Computed values

formula & symmetry & case & theory & remark & result & experiment \\
\hline
orthorhombic Sr3Sn2O7 & Cmcm & point defect Ag_{Sn}, 1 of 8 replaced & mBEEF & - & calculated largest gap near EF 1.729 eV; calculated energy gap between occupied and unoccupied states 0.439 eV & - \\
rhombohedral silicon(IV) oxide & R-3 & - & HSE06 & - & calculated largest gap near EF 7.367 eV; calculated energy gap between occupied and unoccupied states 7.367 eV & SiO2 (quartz, P3121): band gap 9.0 eV (approximate) \\
Y2ScAlO6 & C2/m & - & PBEsol0 & - & calculated largest gap near EF 6.639 eV; calculated energy gap between occupied and unoccupied states 6.639 eV & - \\
scheelite-type yttrium vanadate & - & point defect Ir_{V}, x_Ir = 25% & HSE06 & - & calculated largest gap near EF 1.863 eV; calculated energy gap between occupied and unoccupied states 1.863 eV; total magnetic moment per cell 2 μ_B & undoped YVO4 (I41/amd): band gap 3.8 eV \\
Cu2HgSiS4 & Pmn21 & As substituting for Cu, 1 in 8 & DD-RSH-CAM+SOC & - & calculated largest gap near EF 1.703 eV; calculated energy gap between occupied and unoccupied states 1.703 eV & - \\
cubic calcium fluosilicate & Fm-3m & - & DSH & - & calculated largest gap near EF 14.70 eV; calculated energy gap between occupied and unoccupied states 14.70 eV & - \\
orthorhombic BaZnCl4 & Pbcn & - & HSE12 & - & calculated largest gap near EF 6.655 eV; calculated energy gap between occupied and unoccupied states 6.655 eV & - \\
monoclinic diyttrium triselenide & C2/m & neutral point defect V_{Y} (site 3 of 3), periodic cell with 30 atoms & GW (G₀W₀@r²SCAN) & - & calculated largest gap near EF 1.244 eV; calculated energy gap between occupied and unoccupied states 1.109 eV & - \\
orthorhombic MgHf2O5 & Cmc21 & neutral point defect V_{O} (site 3 of 5), periodic cell with 32 atoms & HSE06 & - & calculated largest gap near EF 3.168 eV; calculated energy gap between occupied and unoccupied states 3.044 eV & - \\
Ga2Al3AsSb4 & P1 & - & PBE0 & - & calculated largest gap near EF 1.773 eV; calculated energy gap between occupied and unoccupied states 1.773 eV & - \\
orthorhombic BaAg2GeSe4 & I222 & - & HSE06 & - & calculated largest gap near EF 1.048 eV; calculated energy gap between occupied and unoccupied states 1.048 eV & band gap 1.57 eV (298 K, diffuse reflectance) \\
monoclinic ordered K0.4Li0.6Br & C2/m & neutral point defect V_{Br} (site 3 of 3), periodic cell with 30 atoms & DD-RSH-CAM & doubtful: the cell's symmetry or starting geometry may have kept it from a lower structure & calculated largest gap near EF 5.103 eV; calculated energy gap between occupied and unoccupied states 1.514 eV; total magnetic moment per cell 1 μ_B; maximum site-projected spin moment 0.009 μ_B & - \\
tetragonal ordered BeSe0.5Te0.5 & P-4m2 & neutral point defect O_{i}, periodic cell with 32 atoms & HSE06 & - & calculated largest gap near EF 2.269 eV; calculated energy gap between occupied and unoccupied states 2.269 eV & - \\
monoclinic NiC4N2H8O4 & C2/m & point defect F_{O}, 1 of 8 replaced & PBE0 & doubtful & calculated largest gap near EF 2.955 eV & - \\
tetragonal Mg2CuGaS4 & I-42m & - & HSE06 & - & calculated largest gap near EF 2.978 eV; calculated energy gap between occupied and unoccupied states 2.978 eV & - \\
B6As5Sb & Pm & Ga substituting for B (site 6 of 6), 1 in 24 & HSE06 & - & calculated largest gap near EF 1.473 eV; calculated energy gap between occupied and unoccupied states 1.473 eV & - \\
tetragonal ordered In0.5Al0.5P0.25As0.75 & P-4m2 & point defect Te_{P}, 1 of 4 replaced & PBEsol+D3(BJ) & - & calculated largest gap near EF 0.799 eV; calculated energy gap between occupied and unoccupied states 0.000 eV & - \\
monoclinic CdSn3Zn2O6 & Pm & neutral point defect V_{Zn} (4-fold site), periodic cell with 24 atoms & GW (G₀W₀@PBEsol) & - & calculated largest gap near EF 1.236 eV; calculated energy gap between occupied and unoccupied states 1.236 eV & - \\
monoclinic ordered Sc0.375In0.375Ga0.25N & P2/m & neutral point defect V_{In} (site 2 of 2), periodic cell with 32 atoms & N12-SX & - & calculated largest gap near EF 0.854 eV; calculated energy gap between occupied and unoccupied states 0.000 eV; maximum site-projected spin moment 0.307 μ_B & - \\
rhombohedral NaLi4NBr2 & R-3m & neutral point defect V_{Li} (6-fold site), periodic cell with 32 atoms & HSE06 & - & calculated largest gap near EF 1.903 eV; calculated energy gap between occupied and unoccupied states 0.000 eV; total magnetic moment per cell 1 μ_B; maximum site-projected spin moment 0.410 μ_B & - \\
monoclinic MgZn5SSe5 & Cm & point defect Sb_{Zn} (site 1 of 5), 1 of 15 replaced & DD-RSH-CAM & - & calculated largest gap near EF 1.442 eV; calculated energy gap between occupied and unoccupied states 1.442 eV; total magnetic moment per cell 1 μ_B; maximum site-projected spin moment 0.514 μ_B & - \\
Pb2Sn4SSe5 & P1 & - & r2SCAN & doubtful: this method may have relaxed the cell to another structure than the given one & calculated largest gap near EF 0.229 eV; calculated energy gap between occupied and unoccupied states 0.229 eV & - \\
orthorhombic MgVO3 & Cmcm & point defect Mo_{V}, 1 of 6 replaced & HSE06 & doubtful & calculated largest gap near EF 2.169 eV & - \\
stannite Cu2CdSiTe4 & - & - & HSE06 & - & calculated largest gap near EF 1.322 eV; calculated energy gap between occupied and unoccupied states 1.322 eV & - \\
delafossite ScCuO2 & R-3m & - & r²SCAN+D3(BJ)-ATM & - & calculated largest gap near EF 2.461 eV; calculated energy gap between occupied and unoccupied states 2.461 eV & optical gap 3.88 eV (3-layer polytype, powder, UV-vis absorption spectra) \\
rhombohedral ordered In0.8Al0.2N & R3m & - & HSE06 & - & calculated largest gap near EF 0.990 eV; calculated energy gap between occupied and unoccupied states 0.990 eV & - \\
monoclinic Li2PbSnS2Se2 & C2 & neutral point defect V_{S}, periodic cell with 32 atoms & r2SCAN & - & calculated largest gap near EF 1.953 eV; calculated energy gap between occupied and unoccupied states 1.953 eV & - \\
trigonal KBaVF6 & P3m1 & neutral point defect Cu_{i}, periodic cell with 27 atoms & PBEsol & doubtful & calculated largest gap near EF 1.050 eV & - \\
wolframite-type ScTaO4 & P2/c & Ni substituting for Sc, 1 in 8 & HSE06 & - & calculated largest gap near EF 2.235 eV; calculated energy gap between occupied and unoccupied states 2.099 eV; total magnetic moment per cell 3 μ_B; maximum site-projected spin moment 2.212 μ_B & - \\
trigonal BaCu2GeS4 & P3121 & point defect I_{S} (site 1 of 2), 1 of 36 replaced & HSE06 & - & calculated largest gap near EF 1.637 eV; calculated energy gap between occupied and unoccupied states 0.000 eV & undoped BaCu2GeS4 (P3121): band gap 2.47 eV (powder) \\
monoclinic strontium tungsten oxide & C2/c & point defect Ge_{W}, 1 of 4 replaced & r2SCAN & - & calculated largest gap near EF 3.792 eV; calculated energy gap between occupied and unoccupied states 0.537 eV & - \\
defect chalcopyrite HgAl2S4 & - & point defect Zn_{Al} (site 2 of 2), 1 of 16 replaced & TPSSh & - & calculated largest gap near EF 2.458 eV; calculated energy gap between occupied and unoccupied states 0.331 eV; total magnetic moment per cell 1 μ_B; maximum site-projected spin moment 0.097 μ_B & - \\